Crystal & Space group & Case & Theory & Remark & Result & measured \\
\hline
LiNaH$_{4}$O$_{2}$BrI & No. 6 & - & HSE06 & - & computed band gap 4.93 eV & - \\
Mo$_{3}$RuCN & No. 44 & in the TiMo$_{3}$CN lattice & HSE06 & - & density of states within about 0.2 eV of the Fermi level 0.385 states/eV per atom & - \\
cesium niobate & No. 160 & - & DD-r2SCANH & - & computed band gap 5.30 eV & - \\
lead zinc telluride (PbZn$_{2}$Te$_{3}$) & No. 44 & - & PET-OMAD-S+D3(BJ) (machine-learned potential) & - & lowest optical phonon at the zone centre (negative if imaginary) 21.80 cm⁻¹ & - \\
ZnAu2Al & P4/mmm & on the lattice of MgAu2Al & HSE06 & - & density of states within about 0.2 eV of the Fermi level 0.210 states/eV per atom; mean Fermi velocity 13.32 10⁵ m/s & - \\
rhombohedral potassium niobate & - & uniaxial strain ε = +1.5% along [11-20] & PBEsol & - & computed band gap 1.98 eV & - \\
tantalum niobium titanium silicide (TaNbTiSi$_{6}$) & No. 3 & - & r2SCAN+SOC & - & volume 14.3 Å³ per atom & - \\
Sr-Ni-Ag-Zn compound SrNiAgZn$_{2}$ & No. 63 & - & MACE-MPA-0 (machine-learned potential) & - & shear modulus (Hill average) 16.46 GPa; Young's modulus (Hill average) 44.46 GPa; Poisson's ratio (Hill average) 0.350; longitudinal speed of sound in a polycrystal 3.382 km/s; transverse speed of sound in a polycrystal 1.623 km/s; elastic Debye temperature 198.6 K & - \\
cesium potassium silver oxide (CsKAg$_{2}$O$_{4}$) & No. 5 & - & PBEsol & - & formation energy -0.71 eV per atom & - \\
TiVC & P4/nmm & on the lattice of TiVN & HSE06 & - & computed band gap 0.00 eV & - \\
SrYSi & I4/mmm & on the lattice of SrYGa & HSE06 & - & density of states within about 0.2 eV of the Fermi level 0.569 states/eV per atom & - \\
α-silicon nitride & No. 159 & +6.75% shear deformation between [0001] and [11-20] & LDA & - & energy relative to the unstrained cell 18.49 meV/atom; shear stress 8.514 GPa & - \\
cadmium tin sulfide (Cd$_{2}$SnS$_{3}$) & No. 164 & - & LDA & - & lowest optical phonon at the zone centre (negative if imaginary) 69.94 cm⁻¹ & - \\
Li-Zn-Ga-Cd compound LiZn$_{2}$GaCd & No. 119 & - & HSE06 & doubtful: it relaxed to a cell whose proportions differ from the given one's by over 8%; without LO-TO splitting & highest zone-center phonon frequency 219 cm⁻¹ & - \\
VPt3 & Pm-3m & +3% uniaxial strain along [001] & MEAM (force field) & - & energy relative to the unstrained cell 6.410 meV/atom; uniaxial stress, positive in tension 5.104 GPa & - \\
lead hafnate & No. 160 & P = 10 GPa & r²SCAN & - & computed smallest direct gap 3.378 eV & PbHfO3 (perovskite, Pbam) at ambient pressure: band gap 3.4 eV (optical measurement) \\
AlAgGeSe$_{4}$ & No. 82 & - & MACE-MPA-0 (machine-learned potential) & - & shear modulus (Hill average) 15.46 GPa; Young's modulus (Hill average) 39.70 GPa; elastic constant C11 42.85 GPa; elastic constant C12 20.01 GPa; elastic constant C13 26.95 GPa; elastic constant C33 43.64 GPa & - \\
La$_{2}$MgGeO$_{6}$ & No. 148 & P = 10 GPa & SCAN & - & computed band gap 5.00 eV & - \\
Ta-Nb-Ru-Ni compound TaNbRu$_{4}$Ni$_{2}$ & No. 139 & - & mBEEF & - & computed band gap 0.00 eV & - \\
calcium scandate & No. 227 & - & PET-MAD-S 1.6 (machine-learned potential) & - & lowest optical phonon at the zone centre (negative if imaginary) 161.4 cm⁻¹; mean lattice thermal conductivity at 300 K 13.15 W/(m K); mean lattice thermal conductivity at 300 K with a single isotope of each element 13.21 W/(m K) & - \\
Cu3Si & Pm-3m & - & PBEsol & - & density of states within about 0.2 eV of the Fermi level 0.288 states/eV per atom; mean Fermi velocity 9.669 10⁵ m/s & - \\
NbTi$_{3}$CN$_{3}$ & No. 123 & - & r2SCAN+SOC & - & density of states within about 0.2 eV of the Fermi level 0.388 states/eV per atom & - \\
C$_{4}$Nb$_{5}$Mo$_{3}$ & No. 8 & - & r²SCAN & - & computed band gap 0.00 eV & - \\
Cd$_{2}$SeTe & No. 122 & - & bond-order (force field) & - & lowest optical phonon at the zone centre (negative if imaginary) 68.39 cm⁻¹ & - \\